Computed values

BaFeO₂H in P4/mmm by PBEsol → volume 11.5 Å³/atom
W₂S₃ in P2₁/m, +0.5% biaxial strain in the (001) plane by PET-OMat-S (machine-learned potential) → volume 16.7 Å³/atom
Sn₂BiAsSe₅ in Cmc2₁ by PBEsol → volume 27.2 Å³/atom
calcium ferrite-type CaAl2O4 in Pnma, -3% biaxial strain in the (001) plane by r²SCAN → volume 9.0 Å³/atom; vs observed: unstrained CaAl2O4 (P21/c): volume = 12.76 Å³/atom (diffraction)
Pt₄In₃Ge in I4/mmm by PET-OMAD-S (machine-learned potential) (remark: doubtful: it relaxed to a cell whose proportions differ from the given one's by over 8%) → volume 17.1 Å³/atom
SrLaAsSe in R3m by HSE06 → volume 30.4 Å³/atom
ZnS in P3m1 by PBEsol → volume 19.2 Å³/atom; vs observed: ZnS (8-layer polytype, P63mc): volume = 19.71 Å³/atom (diffraction)
AgAl₅ in P4/mmm by PET-OMat-S (machine-learned potential) → volume 16.6 Å³/atom
Sn₇Ge₅ in Cm by r²SCAN → volume 24.0 Å³/atom
EuPt in Cmcm by PBEsol → volume 23.0 Å³/atom
LaSc₃As₄Se₄ in Pm by MACE-MPA-0 (machine-learned potential) → volume 21.6 Å³/atom
SrCdCr₂O₈ in I4̄m2 by PBEsol → volume 14.0 Å³/atom
ZnIn₂SnP₄ in Amm2 by HSE06 → volume 24.2 Å³/atom
Ba₂Pd₆SiAs in R3̄m by PET-OMat-S (machine-learned potential) → volume 21.9 Å³/atom
Ba₂ZrS₂Te₂ in I4/mmm, +1.5% uniaxial strain along [001] by r²SCAN → volume 32.3 Å³/atom
Kr in P6₃/mmc, at 8 GPa by CHGNet 0.3.0+D3(BJ) (machine-learned potential) → volume 24.8 Å³/atom
TaMnRh₂ in P4/mmm by SevenNet-l3i5 (machine-learned potential) (remark: doubtful: it relaxed to a cell whose proportions differ from the given one's by over 8%) → volume 15.0 Å³/atom
MgZn₅Se₂Te₄ in P3m1, +2.4% biaxial strain in the (0001) plane by PET-OMat-S (machine-learned potential) → volume 29.3 Å³/atom
Co₃Ni in R3̄m, +3% biaxial strain in the (0001) plane by MEAM (force field) → volume 11.4 Å³/atom
PbCO₃ in Pmmn by PBEsol → volume 12.2 Å³/atom; vs observed: PbCO3 (Pnma): volume = 13.54 Å³/atom (diffraction)
ordered Cd₀.₄Hg₀.₆S₀.₄Te₀.₆ in Imm2, at 3 GPa by PET-OMat-S (machine-learned potential) → volume 24.8 Å³/atom
Al₈N₄AsP₃ in Cm, +1.5% uniaxial strain along [010] by PET-OMAD-S (machine-learned potential) → volume 14.9 Å³/atom
NaAg₃HfS₄ in P4̄3m by r²SCAN → volume 25.3 Å³/atom
LiAg₂Cl₃ in Cmmm by r²SCAN → volume 20.3 Å³/atom